First-principles data

Rh3In2S2 [R-3m] / r2SCAN+rVV10, from the Fermi surface / mean free-carrier plasma frequency ω_pl: 3.10 eV
HfNb2Mo [Fm-3m, cubic] / r²SCAN / net spin moment: 0.0 μ_B/atom
NaLu2F7 (10-14) surface [R-3m, rhombohedral] / r²SCAN / specific surface energy: 0.6 J m⁻²
CaGdHg2 (331) surface [Fm-3m, cubic] / r²SCAN / electron work function: 3.2 eV
AlTi2O5 [Cmc21, orthorhombic] / r2SCANh / heat of formation: -3.3 eV atom⁻¹
GeO2 [P-31m, trigonal] / Boltzmann equation in r2SCAN+U / κ_C/(κ_P + κ_C) at T = 300 K (r2SCAN+U phonon BTE): 1.93 % / κ_lat anisotropy ratio (max/min) at 300 K from BTE calculations using r2SCAN with a Hubbard U correction: 1.17 / r2SCAN+U BTE phonon thermal conductivity κ_ph in the direction of poorest heat conduction at 300 K: 20.79 W/m-K / average phonon linewidth-to-frequency ratio at 300 K from the Boltzmann transport equation with r2SCAN+U: 1.16 % / directionally averaged κ_L at 300 K (BTE, r2SCAN+U): 21.99 W/m-K / average lattice thermal conductivity at 300 K for a grain size of 20 nm (r2SCAN+U): 7.72 W/m-K; vs expt.: GeO2 (P42/mnm): thermal conductivity = 52.9 W/(m K) (film, 1100 nm, along c, 300 K, time-domain thermoreflectance)
AgAl3As2Te2 [P-4m2, tetragonal] / r2SCAN+rVV10 / density ρ: 4.69 g cm⁻³ / energy above the lowest-energy combination of other phases: 32 meV per atom / atomization energy per atom: 3.66 eV atom⁻¹
CuInTeS [I212121, orthorhombic] / r2SCAN+rVV10 / lattice thermal conductivity along the a axis at 300 K from the Boltzmann transport equation with r2SCAN: 6.07 W/m-K / lattice thermal conductivity along the b axis at 300 K (BTE, r2SCAN): 5.79 W/m-K / c-axis lattice thermal conductivity at 300 K from the Boltzmann transport equation with r2SCAN: 4.57 W/m-K / Λ at κ_cum/κ_L = 0.5 (r2SCAN phonon BTE, 300 K): 100.6 nm / mean κ_lat at 300 K with no phonon–isotope scattering (r2SCAN phonon BTE): 5.54 W/m-K / relative weight of four-phonon processes in the scattering of heat-conducting phonons at 300 K (r2SCAN Boltzmann transport): 19.5 %
Sc3Au4Ga7 [C2/m, monoclinic] / r²SCAN / density ρ: 9.40 g cm⁻³ / energy above the lowest-energy combination of other phases: 36 meV per atom / atomization energy per atom: 3.80 eV atom⁻¹ / total density of states (TDOS) at E_F: 0.30 per eV per atom
SnS2 [P42/mnm, tetragonal] / HSE / calculated VBM–CBM gap: 0.0 eV; vs expt.: SnS2 (berndtite, P-3m1): band gap = 2.1 eV
LiBaP [P-6m2, hexagonal] / PBEsol, with HSE06's band energies / acoustic phonon contribution to electron resistivity (to the nearest 5%): 5 % / electron momentum relaxation time: 19 fs / electron mobility along the highest-mobility axis (full matrix elements): 220 cm²/Vs / magnitude of the Seebeck coefficient at an electron concentration of 10¹⁸ cm⁻³ in that model: 320 uV/K / DOS effective mass m*_d of electrons with HSE06 band energies: 0.32 m_0 / electron mobility perpendicular to the c axis in a tetragonal, trigonal or hexagonal crystal: 85 cm²/Vs
Cu3InTe4 (111) surface [P-4m2, tetragonal] / r²SCAN / electron work function: 4.9 eV
L12 YAl3 / G₀W₀@r2SCAN / τ_e at 2 eV (G₀W₀): 12.8 fs / inelastic mean free path (IMFP) of 2 eV electrons from G₀W₀: 9.9 nm / inelastic mean free path (IMFP) of 5 eV electrons from G₀W₀: 2.0 nm / hot-hole lifetime at 2 eV (G0W0): 11.8 fs / G0W0 hole inelastic mean free path at 2 eV: 7.7 nm
MoTeSe [P-3m1, trigonal] / r2SCAN with independent particles and HSE06's gap / spread of the absorption onset energy E_onset between polarisations: 0.27 eV / electronic contribution to the relative permittivity at the independent-particle level: 14.53 / maximum theoretical power conversion efficiency (PCE) of a solar absorber layer 500 nm thick: 12.7 % / α(589 nm): 27.81 per μm
Ba2SrIr [Immm, orthorhombic] / Ziman's formula (on r2SCAN's electron-phonon coupling, with PBEsol's spin-orbit correction) / temperature coefficient of the phonon-limited resistivity at 300 K (r2SCAN, with any spin-orbit correction): 0.338 % per K
Ag2HgSnS4 [Pmn21] / HSE / calculated smallest direct gap: 1.03 eV / calculated band-gap energy (incl. SOC): 1.02 eV; vs expt.: band gap = 1.32 eV (wurtzite-stannite)
RhCuGa2 [Fm-3m, cubic] / r²SCAN / heat of formation: -0.3 eV atom⁻¹
trirutile-type MgTa2O6 / HSEsol / heat of formation: -3.0 eV atom⁻¹
Sc3InN2 [P63/mmc] / r2SCAN with the coupling to phonons / Sommerfeld coefficient γ (r2SCAN, SOC-corrected where applicable): 6.33 mJ/(mol K²)
Cu2GaAlTe4 [I-4, tetragonal] / HSEsol / calculated smallest direct gap: 1.72 eV / calculated band-gap energy (incl. SOC): 1.39 eV / density ρ: 5.70 g cm⁻³ / energy above the lowest-energy combination of other phases: 1 meV per atom; vs expt.: Cu2GaAlTe4 (alloy, I-42d): band gap = 1.42 eV (nanostructure)
LaMnFeGe2 [I-4m2, tetragonal] / r²SCAN / mean atomic volume: 19 Å³/atom
Li2Ga2GeS6 [Fdd2, orthorhombic] / r²SCAN / high-frequency dielectric constant ε_∞ (r2SCAN): 4.65
chalcopyrite AgAlTe2 / strained cells' levels (r2SCAN, without spin-orbit coupling) / conduction-band deformation potential: 6.1 eV
Sr2NbO4 [I4/mmm] / r2SCAN+rVV10 / maximum local moment m_max: 0.31 μ_B / saturation magnetization: 0.00 T / abs((N_↑ − N_↓)/(N_↑ + N_↓)) at E_F: 0.00 % / energy of the lowest non-ferromagnetic order relative to the ferromagnetic state: -8 meV per magnetic atom
Cu2MgSiS4 [Pmn21, orthorhombic] / r²SCAN / B_0: 80 GPa
Cu2CdSiTeS3 [Cm, monoclinic] / derived from AMSET without the carriers' screening of phonons (r2SCAN's bands fitted to HSE06's, with spin-orbit coupling), and from the phonons' Boltzmann equation (r2SCAN) / peak p-type ZT at 600 K with the lattice thermal conductivity scaled from 300 K: 0.48
alpha-Sb2Te3 / r2SCAN+D4 / heat of formation: -0.1 eV atom⁻¹; vs expt.: formation enthalpy = -56.49 kJ/mol (273 K, metal solution calorimetry)
hexagonal Y2O2S [P-3m1, trigonal], temperature: 300 / r²SCAN / c-axis lattice thermal conductivity at 300 K from the Boltzmann transport equation with r2SCAN: 12.55 W/m-K
MgTi4N5 [Immm, orthorhombic] / phonons alone in PBEsol, at 300 K / electron MFP at 300 K: 4.5 nm
cristobalite-type BAsO4 [I-4, tetragonal] / r²SCAN / density ρ: 3.63 g cm⁻³ / energy above the lowest-energy combination of other phases: -60 meV per atom / atomization energy per atom: 5.23 eV atom⁻¹; vs expt.: density = 3.64 g/cm³ (tetragonal, 298 K)
SrZnB2O5 [C2, monoclinic] / HSE / calculated smallest direct gap: 6.05 eV
Al3O3N [R-3m], (01-12) surface / r²SCAN / IP: 5.5 eV